| crystal | space group | case | expt. | functional | remark | result |
|---|---|---|---|---|---|---|
| Ge3C | P63mc | - | - | PET-MAD-S 1.6 (machine-learned potential) | - | elastic stiffness coefficient c44 52.41 GPa; Hill-averaged Poisson ratio 0.242; empirical Vickers hardness estimate 8.960 GPa; polycrystalline longitudinal sound velocity 5.583 km s⁻¹; transverse elastic wave velocity in the polycrystal 3.255 km s⁻¹; Debye temperature (elastic) 417.7 K |
| tetragonal Au₃Ag | I4/mmm | - | - | HSE06 hybrid DFT | - | V/N 17.6 Å³/atom |
| tetragonal VNi₂Si₃ | P-4m2 | - | - | HISS | without LO-TO splitting | ω_max(Γ) 403 cm⁻¹ |
| cubic PdAu₃N | Pm-3m | - | - | DFT (PBEsol) | - | incompressibility 166 GPa |
| tetragonal Pt₃AuZn₄ | P4/mmm | - | - | MS-B86bl | doubtful: it includes the strain energy of another functional's geometry | formation enthalpy -0.49 eV/atom |
| orthorhombic TaWRu₄ | Cmmm | - | - | vdW-DF2 | - | mean density of states in a window of roughly ±0.2 eV centred on EF 1.091 states/eV per atom |
| tetragonal K₂Sr₂AsP | P-4m2 | - | - | PET-OMat-S (machine-learned potential) | - | elastic stiffness coefficient c44 9.02 GPa; Hill-averaged Poisson ratio 0.293; polycrystalline longitudinal sound velocity 3.856 km s⁻¹; transverse elastic wave velocity in the polycrystal 2.085 km s⁻¹; Debye temperature (elastic) 210.7 K |
| tetragonal SrCaW₂O₈ | I-4 | - | - | HSE06+BSE | - | binding energy of the first direct exciton 1.698 eV; spectral position of the lowest-energy bright exciton 4.575 eV; RI at 589 nm (incl. excitons) 1.993 |
| monoclinic Ga₃PAsSb | Cm | - | - | DFT (PBEsol) | - | formation enthalpy -0.23 eV/atom |
| cubic In₄P₃Bi | P-43m | - | - | HSE06 hybrid DFT | - | calculated bandgap 0.23 eV |
| cubic Fe₃Ge | Fm-3m | under uniaxial strain of +2.4% in the [111] direction | unstrained Fe3Ge (Pm-3m): ordered moment = 2.2 μB (for Fe, magnetization and Mossbauer spectroscopy) | r2SCAN+rVV10 | - | mean density of states in a window of roughly ±0.2 eV centred on EF 0.795 states/eV per atom; ⟨vF⟩ 3.512 10⁵ m/s; spin polarisation in the vicinity of the Fermi level -52.06 %; largest local spin magnetic moment μ_spin 2.710 μB; strain energy 4.750 meV atom⁻¹; axial stress under uniaxial loading (tensile positive) 5.296 GPa |
| rhombohedral InAgSSe | R-3m | - | - | r2SCAN meta-GGA | - | V/N 23.2 Å³/atom |
| Ti4NiZn | P4/mmm | - | - | r2SCAN+rVV10 | - | mean density of states in a window of roughly ±0.4 eV centred on EF 0.767 states/eV per atom |
| Al2BNP2 | Cm | - | - | DFT-LDA | - | formation enthalpy -0.71 eV/atom |
| Ca2PtO4 | Cmmm | - | - | HSE06 hybrid DFT | - | calculated bandgap 3.13 eV |
| tetragonal MnCo₂Pd | P4mm | at p = 6 GPa | - | PBEsol+DMFT | - | calculated bandgap 0.00 eV |
| CsCd2GaSe4 | I-42m | - | - | SevenNet-0 (machine-learned potential) | - | Debye temperature (elastic) 145.8 K |
| TiNi5 | Cmmm | -3% uniaxial strain along [001] | - | DFT (PBEsol) | - | mean density of states in a window of roughly ±0.2 eV centred on EF 1.045 states/eV per atom; strain energy 4.949 meV atom⁻¹; axial stress under uniaxial loading (tensile positive) -4.709 GPa |
| tetragonal V₂Ru₃Zn | P4/mmm | under uniaxial strain of -0.8% in the [001] direction | - | HSE12 | - | strain energy 0.830 meV atom⁻¹; axial stress under uniaxial loading (tensile positive) -2.401 GPa |
| tetragonal AlPd₂ | I4/mmm | - | - | PET-OMAD-S (machine-learned potential) | without LO-TO splitting | ω_max(Γ) 314 cm⁻¹ |
| tetragonal CaLa₂Ga₃ | P4/mmm | under uniaxial strain of +1.2% in the [001] direction | - | HSE06 hybrid DFT | without LO-TO splitting | ω_max(Γ) 175 cm⁻¹ |
| orthorhombic Ca₃SiO | Imma | - | - | HSE06 hybrid DFT | - | maximum first-shell bond length around calcium 2.362 Å |
| tetragonal beryllium selenide (BeSe) | P4₂/mnm | under uniaxial strain of -1% in the [001] direction | - | DFT (PBEsol) | - | strain energy 0.820 meV atom⁻¹; axial stress under uniaxial loading (tensile positive) -1.355 GPa |
| orthorhombic SrAg₂GeS₄ | I222 | - | SrAg2GeS4 (tetragonal Ag2BaGeS4 type, I-42m): band gap = 1.73 eV (powder, diffuse reflectance) | r2SCAN meta-GGA | - | calculated bandgap 0.85 eV |